With HSE06@PBE, we obtain for Hf3Zr2Se10 (No. 164) ((0001) biaxial strain, ε = +0.5%) a theoretical band gap of 0.99 eV. With DFT-r2SCAN, we obtain for Ge3SiO8 (No. 71) a theoretical band gap of 3.14 eV. Calculations on Ga2PN (No. 115) (pressurized to 4 GPa) with DFT-PBEsol yield a lowest optical phonon at the zone centre (negative if imaginary) of 126.2 cm⁻¹. With r²SCAN+D3(BJ), we obtain for NbMoSe4 (Cm) a lattice constant a of 12.80 Å, a lattice constant b of 3.389 Å, a lattice constant c of 5.873 Å, a density of 6.658 g/cm³, a mean distance to the nearest neighbour of 2.546 Å and a β of the conventional cell of 98.86 °. Experiment gives unstrained GeS (Pnma) a smallest direct gap of 1.6 eV (single crystal, room-temperature absorption). Calculations on orthorhombic GeS (Pnma) (+3% biaxial strain in the (100) plane, other dimensions held) with DFT (LDA) yield a theoretical smallest direct gap of 1.386 eV. Calculations on a nanosheet of Sb2STe2 (biaxial strain ε∥ = -1.2%) with PBE0@PBE yield an electron affinity of 3.73 eV. With DFT-PBEsol, we obtain for Mg4In2SbAs (No. 123) a volume of 21.9 Å³ per atom. With DFT (LDA), we obtain for K2PtSeS (No. 47) (-2.4% biaxial (001) strain at constant perpendicular cell length) a lowest optical phonon at the zone centre (negative if imaginary) of 40.71 cm⁻¹. In the lab, unstrained MnBi (low-temperature phase, NiAs type, P63/mmc) shows a band gap of 0 eV (metallic, no gap). With rVV10, we obtain for MnBi (P63/mmc) (+2.4% biaxial strain in the (0001) plane, other dimensions held) a theoretical band gap of 0.00 eV. Measurements on unstrained NaFeO2 (R-3m) find a saturation moment per atom of 1.25 μB (in a saturating field, pulsed-field magnetization to 25 T). With PBEsol+U, we obtain for NaFeO2 (sodium ferrite) (No. 12) (+2% biaxial (001) strain at constant perpendicular cell length) a net magnetic moment of 0.00 μB per atom. Calculations on Pt2Ni2GeSi3 (No. 6) ((001) biaxial strain, ε = +1.6%) with DFT-PBEsol yield a density of states within about 0.2 eV of the Fermi level of 0.232 states/eV per atom, an energy relative to the unstrained cell of 5.803 meV/atom and a mean in-plane stress, positive in tension of 4.173 GPa. Calculations on Ta2GeTe (No. 44) ((010) biaxial strain, ε = +1.5%) with DFT-PBEsol yield a longest distance from Ge to its first shell of neighbours of 2.653 Å and a strain normal to the (010) plane of -1.481 %. Calculations on Mo2SSe2Te (P21/m) (+2.4% biaxial strain in the (001) plane) with PBE+D3(BJ) yield a theoretical smallest direct gap of 1.075 eV. When unstrained SiO2 (P212121) is measured, the volume is 15.57 Å³/atom (diffraction). Calculations on SiO2 (silicon dioxide) (No. 19) ((100) biaxial strain, ε = +0.75%) with DFT-PBE yield a volume of 15.5 Å³ per atom. Calculations on ZrCrN2 (P4/mmm) with MACE-MPA-0 (machine-learned potential) yield a shear modulus (Hill average) of 100.8 GPa, a Young's modulus (Hill average) of 261.9 GPa, an elastic constant C11 of 372.0 GPa, an elastic constant C12 of 170.6 GPa, an elastic constant C13 of 115.1 GPa and an elastic constant C33 of 413.4 GPa. Calculations on Ge3Si (No. 187) (+2% [0001] uniaxial strain, lateral dimensions fixed) with DFT (LDA) yield an energy relative to the unstrained cell of 4.680 meV/atom and a uniaxial stress, positive in tension of 3.380 GPa. With DFT-PBEsol, we obtain for TaSbO5 (No. 1) (P1 configuration, 67% heteroatomic pairs) (remark: doubtful) a hole mass (harmonic mean over directions) of 2.265 m_e. With r²SCAN+D3(BJ), we obtain for SbGaSe2Te (C2/m) (+2% biaxial strain in the (100) plane) (remark: doubtful) an energy relative to the unstrained cell of 5.350 meV/atom. With AM05, we obtain for ScAlO3 (scandium aluminate) (No. 167) (pressurized to 5 GPa) (remark: doubtful: the differences between the cells may be largely numerical noise or rounding) a hole mass (harmonic mean over directions) of 0.916 m_e. Experiment gives MoP2 (orthorhombic Cmc21) a band gap of 0 eV (metallic, no gap). Calculations on MoP2 (molybdenum diphosphide) (No. 194) with DFT-PBE yield a theoretical band gap of 0.00 eV. Calculations on HfRe2 (P63/mmc) (+1.5% biaxial strain in the (0001) plane, other dimensions held) with SevenNet-l3i5 (machine-learned potential) (remark: without LO-TO splitting) yield a highest zone-center phonon frequency of 248 cm⁻¹. With AM05, we obtain for YScAlN3 (No. 156) (remark: doubtful: the gap is so narrow that the bands may be inverted) a hole mass (harmonic mean over directions) of 0.419 m_e. Calculations on a nanosheet of H4MgCdO4 (biaxial strain ε∥ = +2%) with HSE06@PBE yield an ionization potential of 5.64 eV. With DFT-r2SCAN, we obtain for TiPt2NiSi4 (No. 6) a density of states within about 0.2 eV of the Fermi level of 0.499 states/eV per atom. With DFT-r2SCAN, we obtain for LiIrAl2 (No. 225) (cell parameters taken from LiIrGa2) a lowest optical phonon at the zone centre (negative if imaginary) of 202.5 cm⁻¹. With MACE-MPA-0 (machine-learned potential), we obtain for TaMo (No. 65) a volume of 16.8 Å³ per atom. With SCAN, we obtain for KH2PO3Te (Cm) (+2.4% uniaxial strain along [010]) a volume of 16.4 Å³ per atom. Calculations on MnFe2Pt3 (No. 10) with DFT-PBE yield a volume of 14.3 Å³ per atom. Calculations on SnSi3Ge4 (No. 215) with DFT-PBEsol yield a theoretical smallest direct gap of 0.252 eV. With MACE-MPA-0 (machine-learned potential), we obtain for MgAg2SiO4 (No. 82) (remark: without LO-TO splitting) a highest zone-center phonon frequency of 823 cm⁻¹. With PET-MAD-S 1.6 (machine-learned potential), we obtain for HgZnTe2 (R3m) (-1.2% biaxial strain in the (0001) plane) a volume of 31.4 Å³ per atom. Calculations on a sheet of SnGeSeTe (+0.8% uniaxial strain along a shortest lattice vector) with DFT (LDA) yield a theoretical band gap of 0.56 eV.